In experiments on AlAs (F-43m), the shear modulus is 42.4 GPa, the Young's modulus is 116 GPa, the Poisson's ratio is 0.3 (zincblende), the C11 is 119.9 GPa (zincblende) and the C12 is 57.5 GPa (zincblende). At the BLYP level, zincblende aluminium arsenide shows a G_iso of 41.4 GPa, an isotropic Young's modulus of 101 GPa, an aggregate Poisson's ratio of 0.218, an elastic stiffness coefficient c11 of 98.9 GPa, an elastic stiffness coefficient c12 of 40.1 GPa and an elastic stiffness coefficient c13 of 40.1 GPa.
As measured, Zn4Si2O7(OH)2·H2O (Imm2) has a shear modulus of 26.5 GPa (hemimorphite, single crystal, 298 K, Hashin-Shtrikman average from single-crystal moduli, Brillouin spectroscopy) and a Poisson's ratio of 0.345 (single crystal, Brillouin scattering). According to vdW-DF2, orthorhombic Zn4Si2O7(OH)2·H2O [#44] has a G_iso of 24.0 GPa, an isotropic Young's modulus of 65.2 GPa, an aggregate Poisson's ratio of 0.356, an elastic stiffness coefficient c11 of 102 GPa, an elastic stiffness coefficient c12 of 74.7 GPa and an elastic stiffness coefficient c13 of 47.8 GPa.